Computed values

PBEsol run on CeFeGe3 in I4mm, #107, ε_[001] = -2%, uniaxial (remark: without LO-TO splitting) finished: top optical phonon = 339 cm⁻¹
PBEsol run on AgSnF6 in P-1, #2, biaxial ε_∥ = +3%, (001) plane (remark: without LO-TO splitting) finished: top optical phonon = 579 cm⁻¹
GFN1-xTB (tight binding) run on omega-Nb, ε_[1-100] = -1.5%, uniaxial (remark: without LO-TO splitting) finished: top optical phonon = 140 cm⁻¹
PBEsol run on CdHgZn2S4 in P-42m, #111, +3.6% [110]/[001] shear strain (remark: without LO-TO splitting) finished: top optical phonon = 303 cm⁻¹
PBEsol run on SrNi2Si2 in I4/mmm, #139, under biaxial strain of -3.6% in the (001) plane, other dimensions fixed (remark: without LO-TO splitting) finished: top optical phonon = 386 cm⁻¹
PBEsol run on CeIrPt in Imma (remark: without LO-TO splitting) finished: top optical phonon = 235 cm⁻¹
MACE-MPA-0 (machine-learned potential) run on BaAg2Zn in R-3m, #166 (remark: without LO-TO splitting) finished: top optical phonon = 133 cm⁻¹
r2SCAN+D3(BJ) run on ZrS2 in P63mc, #186 (remark: without LO-TO splitting) finished: top optical phonon = 353 cm⁻¹ [experiment: ZrS2 (1T trigonal (phase I), P-3m1): highest zone-centre phonon 332.7 cm⁻¹ (powder, Raman scattering)]
PBEsol run on MgSc3O in Pm-3m, #221, +3% [110]/[001] shear strain (remark: without LO-TO splitting) finished: top optical phonon = 421 cm⁻¹
r2SCAN run on Zn2ZrO4 in Imma, #74 (remark: without LO-TO splitting) finished: top optical phonon = 668 cm⁻¹
PBEsol run on Sr2Cd3O5 in Immm, #71, same cell size and shape as Sr2Zn3O5 (remark: without LO-TO splitting) finished: top optical phonon = 788 cm⁻¹
SevenNet-l3i5 (machine-learned potential) run on ordered Ga0.2Al0.8N in I4/m, #87 (remark: without LO-TO splitting) finished: top optical phonon = 688 cm⁻¹
HSE06 run on Ag5Zn in P-6m2, #187 (remark: without LO-TO splitting) finished: top optical phonon = 180 cm⁻¹
PBEsol run on In3BAsSb3 in Pm (remark: without LO-TO splitting) finished: top optical phonon = 453 cm⁻¹
PET-OMat-S (machine-learned potential) run on ScZn2Si in P4/mmm (remark: without LO-TO splitting) finished: top optical phonon = 320 cm⁻¹
r2SCAN run on Cs2KAuF6 in Fm-3m (remark: doubtful: the cells may be in different spin or electronic states, so their differences needn't come from the stated change; without LO-TO splitting) finished: top optical phonon = 471 cm⁻¹
PET-OMat-S (machine-learned potential) run on HfCoGe2 in P4/nmm, +4.5% biaxial strain in the (110) plane (remark: without LO-TO splitting) finished: top optical phonon = 285 cm⁻¹
r2SCAN run on Ba2MgSe2Cl2 in I4/mmm (remark: without LO-TO splitting) finished: top optical phonon = 295 cm⁻¹
r2SCAN run on ScSbSe in P4/nmm, #129, ε_[001] = +3%, uniaxial (remark: without LO-TO splitting) finished: top optical phonon = 247 cm⁻¹
r2SCAN run on FeTe in Fm-3m, #225 (remark: not the ground state; doubtful: the run may have ended in a false, metastable or unconverged electronic or spin state; without LO-TO splitting) finished: top optical phonon = 124 cm⁻¹
PET-MAD-S 1.6 (machine-learned potential) run on Zr2RuHg in P4/mmm, #123, same cell size and shape as Zr2RuZn (remark: without LO-TO splitting) finished: top optical phonon = 212 cm⁻¹
r2SCAN run on Cd2CoSn in P63/mmc, #194 (remark: without LO-TO splitting) finished: top optical phonon = 214 cm⁻¹
PBEsol run on Cu2YGaSe4 in I-42m, #121, same cell size and shape as Cu2InGaSe4 (remark: without LO-TO splitting) finished: top optical phonon = 260 cm⁻¹
HSE06 run on PdGa in Pm-3m, #221 (remark: without LO-TO splitting) finished: top optical phonon = 148 cm⁻¹
vdW-DF-cx run on SnBi4Se7 in P-3m1 (remark: without LO-TO splitting) finished: top optical phonon = 182 cm⁻¹
PBEsol run on TiNb4 in R-3m (remark: without LO-TO splitting) finished: top optical phonon = 211 cm⁻¹
r2SCAN run on BaNa2HfSe3S in Cm (remark: without LO-TO splitting) finished: top optical phonon = 357 cm⁻¹
SevenNet-0+D3(BJ) (machine-learned potential) run on InGaBi2S2 in Cm, +1.12% shear strain between [001] and [010] (remark: without LO-TO splitting) finished: top optical phonon = 278 cm⁻¹
HSE06 run on NbMo7 in P4/mmm (remark: without LO-TO splitting) finished: top optical phonon = 274 cm⁻¹
MACE-MPA-0 (machine-learned potential) run on Li2BiIO6 in Fm-3m (remark: without LO-TO splitting) finished: top optical phonon = 711 cm⁻¹
PBEsol run on Fe2Co3Ge in P-3m1, -3% uniaxial strain along [0001] (remark: without LO-TO splitting) finished: top optical phonon = 305 cm⁻¹
LDA run on NiAuIn4 in P4/mmm, #123 (remark: without LO-TO splitting) finished: top optical phonon = 199 cm⁻¹